{"compound": "KLaP4O12", "space_group": "P21, monoclinic", "method": "HSE06", "electronic permittivity": 2.49, "refractive index": 1.58, "birefringence": 0.017, "reflectance below the gap": 0.050, "electronic polarisability [Å³ per formula unit]": 20.2}
{"compound": "Sr2Zn2O2TeS", "space_group": "P3m1, trigonal", "method": "r²SCAN", "electronic permittivity": 4.99, "ionic permittivity": 6.01, "refractive index": 2.23, "birefringence": 0.259, "reflectance below the gap": 0.145, "electronic polarisability [Å³ per formula unit]": 23.2}
{"compound": "RuAsP", "space_group": "Pmn21, orthorhombic", "method": "HSE06", "electronic permittivity": 16.1, "refractive index": 4.01, "birefringence": 0.330, "reflectance below the gap": 0.361, "electronic polarisability [Å³ per formula unit]": 9.38}
{"compound": "Ba4TiSb4", "space_group": "P42/nmc, tetragonal", "method": "HSE06", "electronic permittivity": 8.71, "refractive index": 2.95, "birefringence": 0.088, "reflectance below the gap": 0.244, "electronic polarisability [Å³ per formula unit]": 62.1}
{"compound": "Cu3VTe3S", "space_group": "R3m", "method": "r²SCAN", "electronic permittivity": 9.48, "ionic permittivity": 0.57, "refractive index": 3.08, "birefringence": 0.151, "reflectance below the gap": 0.260, "electronic polarisability [Å³ per formula unit]": 34.0}
{"compound": "hexagonal ZnIn2S4", "space_group": "P-3m1", "method": "HSE06", "electronic permittivity": 5.68, "refractive index": 2.38, "birefringence": 0.117, "reflectance below the gap": 0.167, "electronic polarisability [Å³ per formula unit]": 23.5, "experiment": "ZnIn2S4 (R3m): refractive index 2.5 (single crystal, at 480 nm, interference fringes at 10 micrometre wavelength); ZnIn2S4 (layered): electronic permittivity 6 (in the basal plane, 300 K, infrared)"}
{"compound": "BiCdO2Cl", "space_group": "P21/m, monoclinic", "method": "HSE06", "electronic permittivity": 4.27, "refractive index": 2.07, "birefringence": 0.114, "reflectance below the gap": 0.121, "electronic polarisability [Å³ per formula unit]": 11.5}
{"compound": "Pb6LaO7Cl", "space_group": "C2/m, monoclinic", "method": "r²SCAN and r²SCAN+rVV10", "electronic permittivity": 5.36, "ionic permittivity": 13.3, "refractive index": 2.31, "birefringence": 0.088, "reflectance below the gap": 0.157, "electronic polarisability [Å³ per formula unit]": 43.4}
{"compound": "BiMo2O7(O3)", "space_group": "P21/m", "method": "HSE06", "electronic permittivity": 4.05, "refractive index": 2.01, "birefringence": 0.269, "reflectance below the gap": 0.113, "electronic polarisability [Å³ per formula unit]": 22.0}
{"compound": "stibioclaudetite (SbAsO3)", "space_group": "P21/c, monoclinic", "method": "HSE06", "electronic permittivity": 4.13, "refractive index": 2.03, "birefringence": 0.127, "reflectance below the gap": 0.116, "electronic polarisability [Å³ per formula unit]": 9.67}
{"compound": "Ga2GeSe", "space_group": "I-42d, tetragonal", "method": "r²SCAN", "electronic permittivity": 12.3, "ionic permittivity": 3.58, "refractive index": 3.51, "birefringence": 0.094, "reflectance below the gap": 0.310, "electronic polarisability [Å³ per formula unit]": 17.9}
{"compound": "cubic CaSiO3 perovskite", "space_group": "Pm-3m, cubic", "method": "HSE06", "electronic permittivity": 3.44, "refractive index": 1.86, "birefringence": 0.000, "reflectance below the gap": 0.090, "electronic polarisability [Å³ per formula unit]": 4.88, "experiment": "CaSiO3 (wollastonite, P-1): refractive index 1.632 (at 589 nm, single listed value); CaSiO3 (wollastonite, triclinic, P-1): size of the birefringence 0.014 (at 589 nm, natural mineral)"}